Simulation summary

monoclinic HfZr2TiN4 (C2/m, No. 12) by PBEsol -> calculated band gap 0.00 eV
orthorhombic AlInGa2Sb4 (P222, No. 16) by LDA -> calculated band gap 0.00 eV
cubic InF3 (Pm-3m, No. 221), ε_biax = -3% in the (110) plane by GW (G0W0@PBE) -> calculated band gap 7.32 eV [observed: unstrained InF3 (R-3c): band gap 8.2 eV]
half-Heusler ScNiSb by GW (G0W0@PBE) -> calculated band gap 0.66 eV [observed: band gap 0.38 eV (Arrhenius fit of resistivity)]
Cd6TeS2Se3 (C2) by PBE -> calculated band gap 0.51 eV
tetragonal MgZnSe2 (P4/mmm, No. 123) by r²SCAN -> calculated band gap 0.00 eV
beta-MoGe2 (I4/mmm, No. 139), ε_biax = +0.5% in the (001) plane by revTPSS -> calculated band gap 0.00 eV [observed: unstrained MoGe2 (phase not stated): band gap 0 eV (metallic, no gap)]
monoclinic Cs2NaCuO2 (C2/m, No. 12) by PBEsol -> calculated band gap 1.02 eV
orthorhombic In2TeN (Imma, No. 74) by SCAN -> calculated band gap 0.00 eV
cubic AlSb (F-43m, No. 216) by HSE06 -> calculated band gap 1.73 eV [observed: band gap 1.58 eV (zincblende, 300 K)]
tetragonal PbNdV2O5 (P4/mmm, No. 123) by r2SCAN+rVV10 -> calculated band gap 0.00 eV
tetragonal Li2SrTa2O7 (I4/mmm, No. 139), constrained to the Li2CaTa2O7 lattice by r²SCAN -> calculated band gap 2.68 eV [observed: unstrained Li2SrTa2O7 (I4/mmm): band gap 3.9 eV (powder, diffuse reflectance)]
Sc4AlInN6 (C2/m) by PBE -> calculated band gap 0.98 eV
Ti3LaB (Pm-3m), on the lattice of Sc3LaB by LDA -> calculated band gap 0.00 eV
hexagonal NaTlO (P6_3mc, No. 186), ε_biax = -0.5% in the (0001) plane by PBE0@PBE -> calculated band gap 2.41 eV
MnRu2NiAl4 (Cmmm) by PBEsol -> calculated band gap 0.00 eV